Simulation summary

Q: What does r2SCAN+rVV10 and PBEsol+U give for MnPSe3 in R-3?
A: The electronic permittivity is 8.05, the ionic permittivity is 3.35, the refractive index is 2.84, the birefringence is 0.673, the reflectance below the gap is 0.229 and the electronic polarisability is 19.6 Å³ per formula unit.

Q: What does r2SCAN and r2SCAN+rVV10 give for Ba5P2O2 in Ima2?
A: The electronic permittivity is 6.26, the ionic permittivity is 13.8, the refractive index is 2.50, the birefringence is 0.079, the reflectance below the gap is 0.184 and the electronic polarisability is 42.0 Å³ per formula unit.

Task: estimate the r2SCAN+rVV10 and HSE06 result for europium aluminum chloride (EuAl2Cl8) in P2/c.
Answer: electronic permittivity 2.66, ionic permittivity 1.95, refractive index 1.63, birefringence 0.065, reflectance below the gap 0.057 and electronic polarisability 25.1 Å³ per formula unit

Task: estimate the HSE06 hybrid DFT result for CaF12Sb2 in P-1.
Answer: electronic permittivity 2.01, refractive index 1.42, birefringence 0.004, reflectance below the gap 0.030 and electronic polarisability 12.8 Å³ per formula unit

Q: What does r2SCAN meta-GGA give for yttrium tungsten nitride (YWN3) in R3c?
A: The electronic permittivity is 10.8, the ionic permittivity is 53.5, the refractive index is 3.29, the birefringence is 0.443, the reflectance below the gap is 0.285 and the electronic polarisability is 11.2 Å³ per formula unit.

Task: estimate the r2SCAN and r2SCAN+rVV10 result for silver vanadium selenide (Ag3VSe4) in P-43m.
Answer: electronic permittivity 6.24, ionic permittivity 0.59, refractive index 2.50, birefringence 0.000, reflectance below the gap 0.183 and electronic polarisability 34.2 Å³ per formula unit

Task: estimate the r2SCAN and r2SCAN+rVV10 result for cubic AgBiBr6Cs2 (remark: has imaginary modes).
Answer: electronic permittivity 4.60, ionic permittivity 6.74, refractive index 2.15, birefringence 0.000, reflectance below the gap 0.133 and electronic polarisability 46.2 Å³ per formula unit

Q: What does r2SCAN meta-GGA give for rubidium lithium oxide (RbLiO) in Pnma?
A: The electronic permittivity is 2.94, the ionic permittivity is 7.68, the refractive index is 1.72, the birefringence is 0.106, the reflectance below the gap is 0.069 and the electronic polarisability is 4.75 Å³ per formula unit.

Q: What does r2SCAN and r2SCAN+rVV10 give for Ag3TaSe2S2 in Cmm2?
A: The electronic permittivity is 4.89, the ionic permittivity is 0.36, the refractive index is 2.21, the birefringence is 0.031, the reflectance below the gap is 0.142 and the electronic polarisability is 30.3 Å³ per formula unit.

Q: What does r2SCAN meta-GGA give for SrCuScSe3 in Cmcm?
A: The electronic permittivity is 7.75, the ionic permittivity is 11.2, the refractive index is 2.78, the birefringence is 0.313, the reflectance below the gap is 0.222 and the electronic polarisability is 22.5 Å³ per formula unit.

Q: What does r2SCAN meta-GGA give for Li3TaO4 in P2/c?
A: The electronic permittivity is 3.57, the ionic permittivity is 13.8, the refractive index is 1.89, the birefringence is 0.048, the reflectance below the gap is 0.095 and the electronic polarisability is 8.19 Å³ per formula unit.

Task: estimate the r2SCAN meta-GGA result for Mg3O6Te in R3.
Answer: electronic permittivity 3.23, ionic permittivity 5.80, refractive index 1.80, birefringence 0.008, reflectance below the gap 0.081 and electronic polarisability 10.8 Å³ per formula unit

Q: What does r2SCAN+U and HSE06 give for iron palladium oxide (Fe2PdO5) in C2/c?
A: The electronic permittivity is 7.55, the ionic permittivity is 9.21, the refractive index is 2.75, the birefringence is 0.210, the reflectance below the gap is 0.218 and the electronic polarisability is 13.9 Å³ per formula unit.

Task: estimate the r2SCAN meta-GGA result for K3LaTe2O9 in P63/mmc (remark: has imaginary modes).
Answer: electronic permittivity 3.15, refractive index 1.77, birefringence 0.071, reflectance below the gap 0.078, electronic polarisability 24.1 Å³ per formula unit and highest polar longitudinal frequency 807 cm-1

Task: estimate the HSE06 hybrid DFT result for yttrium hafnium oxide (Y2HfO5) in Pnma.
Answer: electronic permittivity 3.79, refractive index 1.95, birefringence 0.035, reflectance below the gap 0.103 and electronic polarisability 12.6 Å³ per formula unit

Task: estimate the HSE06 hybrid DFT result for Ca2RhF8 in C2/m.
Answer: electronic permittivity 2.45, refractive index 1.56, birefringence 0.074, reflectance below the gap 0.048 and electronic polarisability 11.5 Å³ per formula unit

Q: What does r2SCAN and HSE06 give for AsCdCuHO5 in Pnma?
A: The electronic permittivity is 3.53, the refractive index is 1.88, the birefringence is 0.020, the reflectance below the gap is 0.093, the electronic polarisability is 10.8 Å³ per formula unit and the highest polar longitudinal frequency is 3243 cm-1.

Q: What does HSE06 hybrid DFT give for bismuth tantalum oxide (Bi3TaO7) in P-1?
A: The electronic permittivity is 5.39, the refractive index is 2.32, the birefringence is 0.049, the reflectance below the gap is 0.158 and the electronic polarisability is 23.3 Å³ per formula unit.

Q: What does HSE06 hybrid DFT give for AsP4Y in P21/m?
A: The electronic permittivity is 10.9, the refractive index is 3.30, the birefringence is 0.181, the reflectance below the gap is 0.286 and the electronic polarisability is 23.2 Å³ per formula unit.

Q: What does r2SCAN meta-GGA give for CdSSeZn in R3m?
A: The electronic permittivity is 6.12, the ionic permittivity is 3.83, the refractive index is 2.47, the birefringence is 0.027, the reflectance below the gap is 0.180 and the electronic polarisability is 14.4 Å³ per formula unit.

Q: What does HSE06 hybrid DFT give for Cu2O2ScSe2Y in P4mm?
A: The electronic permittivity is 6.99, the refractive index is 2.64, the birefringence is 0.170, the reflectance below the gap is 0.204 and the electronic polarisability is 19.8 Å³ per formula unit.

Q: What does r2SCAN meta-GGA give for rubidium strontium chromium oxide (Rb2SrCr2O8) in R-3m (remark: has imaginary modes)?
A: The electronic permittivity is 3.04, the refractive index is 1.74, the birefringence is 0.065, the reflectance below the gap is 0.073, the electronic polarisability is 20.0 Å³ per formula unit and the highest polar longitudinal frequency is 1017 cm-1.

Task: estimate the r2SCAN and PBEsol+U result for AsCrTe in P213.
Answer: electronic permittivity 22.2, ionic permittivity 0.68, refractive index 4.71, birefringence 0.000, reflectance below the gap 0.422 and electronic polarisability 13.6 Å³ per formula unit

When As2Se3 (amorphous) is measured, the refractive index is 2.796 (at 4000 nm). When As2Se3 (phase not stated) is measured, the electronic permittivity is 10.5 (along a, 300 K).
Q: What does HSE06 hybrid DFT give for As2Se3 in R-3m?
A: The electronic permittivity is 25.1, the refractive index is 5.01, the birefringence is 1.868, the reflectance below the gap is 0.445 and the electronic polarisability is 24.5 Å³ per formula unit.

Q: What does r2SCAN and r2SCAN+rVV10 give for AsSbSr3 in Pmmn (remark: has imaginary modes)?
A: The electronic permittivity is 7.79, the refractive index is 2.79, the birefringence is 0.064, the reflectance below the gap is 0.223, the electronic polarisability is 29.1 Å³ per formula unit and the highest polar longitudinal frequency is 189 cm-1.

Task: estimate the HSE06 hybrid DFT result for calcium magnesium copper phosphide (Ca3Mg2Cu2P4) in P-3m1.
Answer: electronic permittivity 8.46, refractive index 2.91, birefringence 0.138, reflectance below the gap 0.239 and electronic polarisability 36.8 Å³ per formula unit

Q: What does r2SCAN meta-GGA give for Ge2MgO6Sr in C2/c?
A: The electronic permittivity is 3.17, the ionic permittivity is 6.21, the refractive index is 1.78, the birefringence is 0.031, the reflectance below the gap is 0.079 and the electronic polarisability is 12.5 Å³ per formula unit.

Q: What does HSE06 hybrid DFT give for NaCdVO4 in Cmcm?
A: The electronic permittivity is 3.46, the refractive index is 1.86, the birefringence is 0.048, the reflectance below the gap is 0.090 and the electronic polarisability is 10.1 Å³ per formula unit.

Q: What does HSE06 hybrid DFT give for H9NO13Y4 in P21?
A: The electronic permittivity is 2.81, the refractive index is 1.68, the birefringence is 0.054, the reflectance below the gap is 0.064 and the electronic polarisability is 24.5 Å³ per formula unit.

Task: estimate the r2SCAN and r2SCAN+rVV10 result for Ag2BaSSe3Si in Cm (remark: has imaginary modes).
Answer: electronic permittivity 6.41, refractive index 2.53, birefringence 0.232, reflectance below the gap 0.188, electronic polarisability 30.6 Å³ per formula unit and highest polar longitudinal frequency 521 cm-1

In experiments on BaMg(CO3)2 (R-3m), the refractive index is 1.519 (at 589 nm, along c, 298 K, immersion).
Task: estimate the r2SCAN meta-GGA result for BaMg(CO3)2 in R-3m (remark: has imaginary modes).
Answer: electronic permittivity 2.70, refractive index 1.64, birefringence 0.178, reflectance below the gap 0.059, electronic polarisability 10.5 Å³ per formula unit and highest polar longitudinal frequency 1582 cm-1

Q: What does HSE06 hybrid DFT give for lithium bismuth oxide (Li5BiO5) in C2/m?
A: The electronic permittivity is 3.38, the refractive index is 1.84, the birefringence is 0.073, the reflectance below the gap is 0.087 and the electronic polarisability is 12.2 Å³ per formula unit.